Calculated properties

Calculations on LuBiMoO6 in Pca21 with r²SCAN yield a ΔEf of -2.4 eV atom⁻¹.
With r²SCAN+rVV10, we obtain for SnTa5As4 in I41, tetragonal a volume of 18 Å^3/atom.
With r²SCAN, we obtain for AlY3 in Pm-3m, cubic a maximum atomic magnetic moment μ_max of 0.33 Bohr magnetons, a μ0M of 0.15 T and an unsigned degree of spin polarisation at EF of 35 %.
Calculations on SiSe2 in R3, rhombohedral with at 0 K, r²SCAN yield a maximum clamped Pockels coefficient r^S of 4.92 pm/V, a clamped Pockels figure of merit n³r maximised over direction of 57.6 pm/V and a maximum clamped n³r/ε (ε along the applied field) of 8.28 pm/V.
Calculations on Sr3As10P4 in P21/c with r²SCAN+rVV10 yield a min. optical phonon freq. (Γ point) of 31 1/cm and a highest Γ-point phonon frequency including LO–TO splitting of 362 1/cm.
Calculations on ZnBa2O2I2 in C2/m, monoclinic with an optimally tuned hybrid (PBE-based) yield a tuned amount of Fock exchange in the short range of 43.6 % and a Wannier function spread (tuning orbital) of 2.69 Å².
Calculations on BN in Amm2, orthorhombic with r²SCAN+D4 yield a volume of 8 Å^3/atom. When BN (F-43m) is measured, the volume is 5.91 Å³/atom (diffraction).
With r²SCAN, we obtain for Ti4BaS8 in R-3m, rhombohedral a ρ_calc of 3.10 g/cc, a formation energy with respect to competing phases of -10 meV/atom, an atomisation energy per atom of 5.16 eV atom⁻¹ and a D(EF) of 0.46 per eV per atom.
With r²SCAN, we obtain for AlZn in P63/mmc, hexagonal a volume of 15 Å^3/atom.
With r²SCAN, we obtain for Au3Ba2Na in Cmmm, orthorhombic a ρ_calc of 8.44 g/cc, an atomisation energy per atom of 3.18 eV atom⁻¹ and a D(EF) of 0.555 per eV per atom.
Calculations on TlCuO in Cmcm with HSE yield a volume of 21 Å^3/atom.
Calculations on SrInN in P4/nmm (wavelength: 633, thickness: 10) with r²SCAN+rVV10, from the optical spectrum yield a plasma frequency ωp of the free electrons of 3.84 eV.
Calculations on TiLaRbO4 in P4/nmm, tetragonal with r²SCAN yield a highest zone-centre vibrational wavenumber excluding the longitudinal-optical (LO) shift of 870 1/cm, a scattering efficiency S of the strongest band at Raman shifts from 120 to 400 cm⁻¹ of 304.6 10⁻⁹ per cm and steradian, a total Raman scattering efficiency in the 120–400 cm⁻¹ range (excluding LO modes) of 748.9 10⁻⁹ per cm and steradian and an integrated intensity of the strongest Raman peak between 120 and 400 cm⁻¹ relative to the whole spectrum of 23 %.
Calculations on ZnMnCa2Sb2F2 in P-4m2, tetragonal with r²SCAN yield a maximum atomic magnetic moment μ_max of 4.00 Bohr magnetons, a μ0M of 0.00 T and an energy gain of the FM state over the most stable alternative spin configuration of -221 meV per magnetic atom.
With HSE, we obtain for NaRbO in P4/nmm, tetragonal a calculated lowest direct bandgap of 3.80 eV.
Calculations on NbBaO2N in P4mm, tetragonal with PBEsol, of the electrons alone, at long wavelengths yield an index of refraction (n) of 2.498 and a double refraction of 0.069.